DFT results

Formula; Symmetry; Case; Functional; Result; expt.
tetragonal V2ZnPd5; I4/mmm; -; r2SCAN meta-GGA; "density of states within about 0.2 eV of the Fermi level 0.657 states/eV per atom; spin polarisation near the Fermi level 82.32 %; largest spin moment on one atom 2.172 μB"; -
cubic CoAl7; Fm-3m; in the unit cell of CoPd7; HSE06 hybrid DFT; "density of states within about 0.2 eV of the Fermi level 0.376 states/eV per atom; largest spin moment on one atom 1.970 μB"; -
hexagonal Zr4InGeN2; P-6m2; -; r2SCAN meta-GGA; formation energy -1.3 eV/atom; -
ScNbO4; C2/m; +0.8% biaxial strain in the (001) plane; DSH; theoretical band gap 6.2 eV; unstrained ScNbO4 (monoclinic wolframite-type, P2/c): band gap 4.8 eV (powder, UV-vis diffuse reflectance)
hexagonal W3Te4; P6_3/m; -1.5% [1-100] uniaxial strain; DFT (PBEsol); "density of states within about 0.4 eV of the Fermi level 0.568 states/eV per atom; energy relative to the unstrained cell 1.632 meV/atom; uniaxial stress, positive in tension -1.527 GPa"; -
trigonal In6P3AsSb2; P3m1; -; DFT-LDA; volume 28 Å³/atom; -
tetragonal Ba2PdH4; I4/mmm; -; HSE06 hybrid DFT; theoretical band gap 2.1 eV; -
wurtzite CdS; P63mc; -; HSE06 hybrid DFT; "lattice constant a 4.170 Å; lattice constant c 6.774 Å; density 4.705 g/cm³; mean distance to the nearest neighbour 2.547 Å; shortest distance from S to its first shell of neighbours 2.547 Å; longest distance from S to its first shell of neighbours 2.554 Å"; a = 4.13, c = 6.74 Å (wurtzite, 300 K), density 4.82 g/cm³ (300 K)